DFT results

When MnNi₃Ga(001) surface [C2/c, No. 15] (8.2 Å thick layer) is calculated with DFT-HSE06, the total magnetic moment per atom is 1.16 μB/atom.
When MnRhNiAl [F-43m, No. 216] is calculated with vdW-DF-cx, the total magnetic moment per atom is 1.08 μB/atom.
We ran DFT-PBEsol on Mg₃SeTe₂ [Cc, No. 9] and found that its θD from elastic constants is 198.5 K.
When the (110) surface of ScHfZn2 [P4/mmm] (9.2 Å film) is calculated with r2SCAN+SOC, the workfunction is 3.96 eV.
When a substitutional Ga impurity at the Ni site (GaNi) in Cu3Au-type Ni₃Sn (substituted fraction x = 1/24) is calculated with DFT-r2SCAN, the a is 3.703 Å, the ⟨d⟩ from the doped site to its 12 NNs is 2.632 Å and the ΔV/V (per-atom volumes) is 1.196 %.
When the (010) surface of SrSbO2Cl [P21/m] (8.3 Å film) is calculated with DFT-HSE06, the EA is 1.85 eV.
When a substitutional Ru impurity at the Pd site (RuPd) in L12 FePd₃ (substituted fraction x = 1/24) is calculated with DFT-PBEsol (remark: doubtful), the net spin magnetisation per cell is 33.33 μ_B.
We ran GW (G0W0@r2SCAN) on Cr substituting for Si in Cu2HgSiS4 [Pmn21] (1 in 4) and found that its calculated widest gap in the density of states around EF is 0.915 eV and its calculated gap between the highest occupied and lowest unoccupied levels is 0.915 eV.
We ran DFT-HSE06 on Ba₂PtGa(11-20) surface [R3m, No. 160] (4.5 Å thick layer) and found that its density of states N(E) averaged over approximately EF ± 0.2 eV is 0.562 states/eV per atom.
When a nanosheet of Na₂TcI₆ [R-3, No. 148] (number of layers: 2) is calculated with DFT (LDA), the workfunction is 6.01 eV.
We ran rev-vdW-DF2 on Ga₂TeSe [P3m1, No. 156] and found that its calculated minimum direct band gap is 0.329 eV. As measured, GaTe0.5Se0.5 (alloy, monoclinic, C2/m) has a band gap of 1.8 eV (nanostructure, photoluminescence).
When Li2CaAg2As2 [R-3m] is calculated with DFT-r2SCAN, the a is 4.447 Å and the lattice constant c is 23.05 Å.
We ran DFT-PBEsol on a substitutional Sn impurity at the Se site (SnSe) in wurtzite CdSe (substituted fraction x = 1/18) (remark: doubtful: the moment doesn't fit the electron count, so bands are partly filled on this k-mesh) and found that its net spin magnetisation per cell is 2.25 μ_B and its maximum spin magnetic moment on a single atom is 0.503 μ_B.
We ran DFT-PBEsol on RbTiSe2 [C2/c] (remark: doubtful: the gap is so narrow that the bands may be inverted) and found that its conduction-band effective mass is 1.77 m0.
When a neutral vacancy on the In sublattice (VIn) (site 4 of 8) in In₈N₅As₃ [P3m1, No. 156] (48-site supercell, all Δμ = 0 relative to the elemental phases) is calculated with PET-OMat-S (machine-learned potential), the formation energy E_f is -0.58 eV.
We ran DFT (LDA) on the (010) surface of Cu2AsSe2S [Cmc21] (3.7 Å film) (remark: doubtful) and found that its density of states N(E) averaged over approximately EF ± 0.2 eV is 0.502 states/eV per atom.
When Ta2Co3Ni3Al4 [I4/mmm] is calculated with DFT (LDA) (remark: doubtful: it includes the strain energy of another functional's geometry), the ΔEf is -0.53 eV atom⁻¹.
When AgCdHgBSe4 [I-4] is calculated with DFT-r2SCAN, the calculated density is 6.458 g/cm3, the mean nearest-neighbour (NN) spacing is 2.301 Å, the a is 5.805 Å, the average nearest-neighbor distance around Hg (CN = 4) is 2.739 Å and the average nearest-neighbor distance around Cd (CN = 4) is 2.652 Å.
When TiNi₂Cu(001) surface [Pmmn, No. 59] (8.7 Å thick layer) is calculated with EAM (force field), the surface formation energy is 1.73 J/m^2.
We ran PBEsol0 on LiCoPO₄ [C2/c, No. 15] and found that its calculated widest gap in the density of states around EF is 4.997 eV, its calculated gap between the highest occupied and lowest unoccupied levels is 4.997 eV and its maximum spin magnetic moment on a single atom is 2.698 μ_B. Experiment gives LiCoPO4 (Pnma) an optical gap of 4.6 eV (powder, main absorption edge in diffuse reflectance). Experiment gives LiCoPO4 (olivine, Pnma) an ordered moment of 3.35 μB (for Co).
When Sr₂Ag₄TeS₃ [Amm2, No. 38] is calculated with DD-r2SCANH, the calculated VBM–CBM gap is 1.50 eV.
When V₅Ru₂(100) surface [C2/m, No. 12] (9.3 Å thick layer) is calculated with DFT (LDA) (remark: doubtful: it includes the strain energy of another functional's geometry), the surface formation energy is 3.56 J/m^2.
When a slab model of the (100) surface of AgAlO₂ (t ≈ 11 Å, outermost Ag atoms replaced with Na) is calculated with DFT-r2SCAN, the ionization potential is 5.04 eV.
When La2AgGa10 [C2/m] is calculated with DFT-r2SCAN, the a is 6.387 Å, the b is 6.375 Å and the lattice constant c is 13.18 Å.
We ran DFT-PBEsol on Heusler HoAu₂In(110) surface (9.8 Å thick layer) and found that its total magnetic moment per atom is 0.89 μB/atom.
We ran PBEsol+SOC on neutral antisite In on the Pd sublattice (InPd) (next to 4 In and 8 Pd) in HfPd₆In [P4/mmm, No. 123] (periodic cell with 32 atoms) and found that its density of states N(E) averaged over approximately EF ± 0.4 eV is 0.204 states/eV per atom.
When the (0001) surface of V4W [R-3m] (13.0 Å film) is calculated with DFT-HSE06 (remark: doubtful: it includes the strain energy of another functional's geometry), the surface formation energy is 3.03 J/m^2.
We ran rSCAN on the neutral As self-interstitial (Asᵢ) in InGa₃Al₂As₆ [P1, No. 1] (periodic cell with 24 atoms) (remark: doubtful) and found that its net spin magnetisation per cell is 0.107 μ_B and its maximum spin magnetic moment on a single atom is 0.017 μ_B.
We ran optB88-vdW on a neutral As vacancy (site 5 of 6) in In4GaBAs6 [P1] (36-atom cell, from the pure elements) (remark: doubtful: it includes the strain energy of another functional's geometry) and found that its formation energy E_f is 0.79 eV.
We ran DFT-r2SCAN on a substitutional Se impurity at the I site (SeI) in Cs₂LiCrI₆ [P-3m1, No. 164] (substituted fraction x = 1/18) (remark: doubtful) and found that its a is 8.168 Å, its lattice constant c is 6.958 Å, its ⟨d⟩ from the doped site to its 2 NNs is 2.525 Å and its ΔV/V (per-atom volumes) is -0.768 %.
We ran DFT-HSE06 on Li₂TlAsS₄ [I-42m, No. 121] and found that its calculated widest gap in the density of states around EF is 2.279 eV and its calculated gap between the highest occupied and lowest unoccupied levels is 2.279 eV.
When the (100) surface of Ca2Mg5Y [I4/mmm] (8.0 Å film) is calculated with r2SCAN+D3(BJ)-ATM, the surface formation energy is 0.83 J/m^2.